Relaxed structures from a DFT study of Be on Ca's site in CaF2 (Fm-3m)

They can include metastable forms and reference structures, such as a clean host or a free molecule. Learned potentials proposed many of the starting structures, and made any amorphous part.

A periodic cell (BeCa19F40), relaxed in HSE06:
60
Lattice="-2.7192 5.4383 8.1575 8.1575 5.4383 2.7192 -8.1575 5.4383 -2.7192" pbc="T T T"
F -7.048 6.21 -1.61
F -4.204 6.812 -1.376
Ca -2.735 8.182 -0.099
Ca -2.674 2.687 -0.018
Ca -5.387 5.409 0.032
Ca -0.018 5.452 -0.005
Be 0.598 10.272 0.592
F -0.79 9.779 1.106
F -6.788 6.829 1.233
F 1.318 3.861 1.343
F -4.067 4.071 1.328
F 3.978 4.087 1.348
F -4.083 6.802 1.317
F -1.385 6.966 1.329
F -1.345 4.222 1.424
F 1.341 6.673 1.38
F 4.046 6.779 1.358
F -3.902 9.516 1.357
F 1.535 9.304 1.518
Ca 2.719 5.406 2.724
Ca -2.738 5.479 2.707
Ca -5.423 8.182 2.684
Ca -2.712 10.961 2.721
Ca -0.091 2.742 2.759
Ca -0.004 8.102 2.769
F -4.092 6.832 4.008
F -1.386 6.77 4.016
F -1.394 9.507 3.958
F 1.394 4.104 4.078
F 1.332 6.809 4.099
F 3.997 6.775 4.071
F -6.927 9.5 4.058
F 1.347 9.54 4.11
F -4.144 9.556 4.061
F -4.056 12.266 4.083
F -1.362 12.236 4.17
F -1.343 4.072 4.273
F 6.623 7.01 4.26
F -9.771 9.792 4.63
Ca -2.762 8.157 5.446
Ca 2.731 8.172 5.434
Ca -5.447 10.866 5.433
Ca 0 10.896 5.416
Ca -0.019 5.52 5.475
Ca -2.797 13.628 5.477
F -1.212 7.023 6.608
F -4.184 6.9 6.674
F 4.102 9.55 6.717
F 1.368 12.24 6.736
F 1.432 6.791 6.805
F -6.748 9.517 6.772
F -4.062 9.544 6.819
F 1.361 9.522 6.787
F -1.363 9.665 6.763
F -4.122 12.181 6.798
F -1.372 12.396 6.826
Ca -0.011 8.178 8.069
Ca 2.752 10.889 8.165
Ca 0.066 13.526 8.176
F 3.892 9.381 9.344

A periodic cell (BeCa19F40, charge +3, net moment 3 μB), relaxed in DD-RSH-CAM with forces of up to 0.11 eV/Å left:
60
Lattice="-2.7192 5.4383 8.1575 8.1575 5.4383 2.7192 -8.1575 5.4383 -2.7192" pbc="T T T"
F -4.248 4.12 -1.294
F -4.291 6.868 -1.291
Ca -2.747 2.8 -0.044
Ca -0.034 5.446 0.049
Ca -2.699 8.174 0.062
F 0.289 0.49 0.274
Ca -5.279 5.53 0.28
F -0.663 9.228 1.02
F -6.801 6.857 1.201
F -1.35 3.986 1.449
F 1.408 3.958 1.387
F 1.357 6.796 1.36
F -4.007 6.885 1.438
F -3.887 9.579 1.403
F 1.967 9.616 1.372
F -4.024 4.148 1.461
F -1.351 6.73 1.527
Ca 2.848 5.481 2.721
Ca -5.393 8.194 2.745
Ca 0.027 8.037 2.848
Ca 0.007 2.893 2.873
Ca -2.684 5.447 2.856
Ca -2.858 10.943 2.869
F -1.427 9.544 3.934
F 7.038 6.677 4.035
F -4.016 6.876 4.04
F 1.367 9.534 4.017
F -1.415 12.318 3.985
F 1.5 4.123 4.091
F 1.502 6.798 4.106
F 4.256 6.874 4.114
F -6.904 9.512 4.127
F -4.224 9.636 4.117
F -4.178 12.288 4.139
F -1.269 4.134 4.275
F -1.261 6.864 4.374
Ca -0.015 10.856 5.346
Ca 0.222 5.431 5.399
Ca -2.893 8.345 5.411
Ca -2.754 13.576 5.447
Ca 2.763 8.235 5.463
Ca -5.557 10.993 5.494
F -1.662 6.52 6.479
F -4.272 7.132 6.642
F 1.404 9.606 6.747
F -1.381 12.125 6.719
F 1.386 12.234 6.667
F 1.233 6.869 6.832
F -1.366 9.407 6.766
F -4.197 9.736 6.848
F 4.124 9.55 6.9
F -4.144 12.387 6.851
F -1.7 14.753 7.21
Ca 0.023 13.387 8.026
Be -2.88 15.423 7.95
Ca 0.164 8.394 8.142
Ca 2.791 11.011 8.164
F 1.474 9.576 9.524
F 1.312 12.275 9.491
F 4.137 9.791 9.667

A periodic cell (BeCa19F40), relaxed in DD-RSH-CAM:
60
Lattice="-2.7192 5.4383 8.1575 8.1575 5.4383 2.7192 -8.1575 5.4383 -2.7192" pbc="T T T"
F -7.018 6.139 -1.59
F -4.194 6.812 -1.377
Ca -2.753 8.159 -0.114
Ca -2.682 2.693 -0.024
Ca -5.387 5.411 0.033
Ca -0.024 5.461 -0.004
Be 0.642 10.223 0.631
F -0.731 9.757 1.121
F -6.792 6.836 1.238
F 1.302 3.846 1.346
F -4.065 4.075 1.319
F -4.095 6.813 1.311
F -1.396 6.977 1.325
F 3.981 4.093 1.351
F -1.34 4.238 1.44
F 1.328 6.657 1.386
F 4.027 6.77 1.363
F -3.903 9.505 1.355
F 1.56 9.268 1.543
Ca 2.718 5.411 2.718
Ca -2.75 5.492 2.695
Ca -5.434 8.174 2.686
Ca -2.726 10.979 2.725
Ca -0.099 2.756 2.785
Ca -0.008 8.102 2.771
F -4.087 6.84 3.989
F -1.374 6.758 4.002
F -1.4 9.515 3.955
F 1.406 4.111 4.082
F 1.324 6.815 4.097
F 3.991 6.77 4.064
F -6.917 9.497 4.052
F 1.342 9.549 4.113
F -4.153 9.559 4.056
F -4.062 12.268 4.089
F -1.371 12.236 4.173
F -1.337 4.075 4.291
F 6.605 7.044 4.286
F -9.748 9.762 4.689
Ca -2.755 8.162 5.433
Ca 2.738 8.177 5.425
Ca -5.46 10.864 5.431
Ca 0 10.907 5.414
Ca 0 5.53 5.476
Ca -2.802 13.613 5.468
F -4.218 6.941 6.629
F -1.186 7.048 6.58
F 4.109 9.554 6.713
F 1.364 12.241 6.738
F 1.442 6.795 6.801
F -6.747 9.517 6.767
F 1.366 9.531 6.782
F -4.053 9.558 6.818
F -1.363 9.681 6.766
F -4.13 12.177 6.789
F -1.377 12.399 6.831
Ca 0.001 8.191 8.064
Ca 2.748 10.897 8.153
Ca 0.071 13.518 8.173
F 3.865 9.356 9.323

A periodic cell (BeCa19F40, charge +1, atomic moments summing to 0.9 μB), relaxed in r2SCAN:
60
Lattice="-2.7192 5.4383 8.1575 8.1575 5.4383 2.7192 -8.1575 5.4383 -2.7192" pbc="T T T"
F -6.796 6.488 -1.73
F -4.173 4.096 -1.348
F -4.128 6.817 -1.339
Ca -0.018 5.449 -0.006
Ca -5.438 5.474 0.026
Ca -2.749 8.162 0.016
Ca -2.807 2.809 0.077
F -6.817 6.858 1.235
F 1.323 3.998 1.344
F -1.365 6.741 1.314
F 1.42 6.804 1.32
F -4.178 9.53 1.321
F 1.154 9.577 1.284
F -4.111 4.12 1.363
F -1.404 4.108 1.406
F -4.106 6.809 1.446
F -1.551 9.354 1.489
F 7.435 5.684 2.481
Ca -0.045 2.8 2.749
Ca 2.699 5.433 2.697
Ca -5.47 8.196 2.714
Ca -0.055 8.158 2.682
Ca -2.74 10.855 2.656
Ca -2.744 5.47 2.753
F -1.391 6.835 3.99
F 1.331 6.818 4.042
F 4.053 6.817 4.043
F -4.099 9.539 4.049
F 1.349 9.548 4.008
F -4.111 12.232 4.04
F -1.402 12.275 4.008
F 1.305 4.127 4.078
F 6.786 6.901 4.062
F -6.847 9.515 4.066
F -1.34 9.583 4.077
F -1.399 4.105 4.197
F -4.097 6.815 4.312
F -9.5 9.93 4.398
Ca -0.025 5.538 5.43
Ca 2.672 8.15 5.391
Ca -2.636 8.281 5.354
Ca -5.472 10.871 5.422
Ca -0.016 10.938 5.37
Ca -2.794 13.564 5.382
Be -10.11 10.687 5.641
F -1.307 7.032 6.605
F 1.311 9.513 6.718
F 4.035 9.506 6.733
F 1.345 12.225 6.745
F 1.377 6.799 6.805
F -4.12 9.323 6.796
F -1.375 9.69 6.777
F -4.109 12.167 6.768
F -1.373 12.417 6.755
Ca -0.032 8.173 8.087
Ca 2.64 10.781 8.071
Ca 0.034 13.577 8.141
F 4.013 9.447 9.399
F 1.31 9.527 9.468
F 1.562 12.26 9.478

A periodic cell (BeCa19F40, charge +1, atomic moments summing to 0.9 μB), relaxed in r2SCAN:
60
Lattice="-2.7192 5.4383 8.1575 8.1575 5.4383 2.7192 -8.1575 5.4383 -2.7192" pbc="T T T"
F -7.913 5.658 -1.971
F -4.01 4.075 -1.315
F -4.31 6.812 -1.334
Ca -2.676 2.729 0.045
Ca 0.006 5.452 0.014
Ca -5.358 5.348 0.088
Ca -2.76 8.136 0.079
F -6.781 6.828 1.163
F 1.396 3.884 1.387
F -4.012 4.061 1.422
F -1.344 4.11 1.405
F -1.334 6.743 1.356
F 1.43 6.734 1.362
F -4.085 6.773 1.429
F -4.155 9.513 1.359
F 1.485 9.461 1.39
F -1.538 9.341 1.53
Ca 2.743 5.425 2.739
Ca -5.448 8.2 2.724
Ca -0.009 8.175 2.712
Ca -2.704 10.836 2.73
Ca -0.072 2.825 2.826
Ca -2.701 5.477 2.781
F 1.329 4.135 4.117
F -1.348 6.829 4.069
F 1.396 6.822 4.075
F 4.128 6.784 4.069
F -4.081 6.854 4.141
F 6.814 6.884 4.137
F -6.904 9.538 4.104
F -4.105 9.531 4.101
F 1.386 9.527 4.093
F -1.321 9.556 4.142
F -9.826 9.926 4.092
F -4.041 12.23 4.094
F -1.363 12.272 4.107
F -1.371 4.118 4.177
Ca 2.769 8.146 5.437
Ca -2.633 8.206 5.45
Ca -5.45 10.869 5.446
Ca 0.021 10.935 5.404
Ca -2.748 13.582 5.449
Ca 0.016 5.555 5.469
F -1.164 7.044 6.747
F -3.697 6.48 6.817
F 1.468 6.83 6.824
F -4.038 9.436 6.824
F 1.423 9.584 6.75
F -1.309 9.698 6.834
F -4.157 12.233 6.806
F 1.368 12.271 6.755
F -1.363 12.413 6.828
F 4.096 9.537 6.885
Ca 0.115 8.281 8.065
Ca 2.735 10.907 8.124
Ca 0.057 13.583 8.196
F 1.441 9.555 9.498
F 1.493 12.263 9.504
F 4.148 9.565 9.743
Be 5.237 10.672 10.132
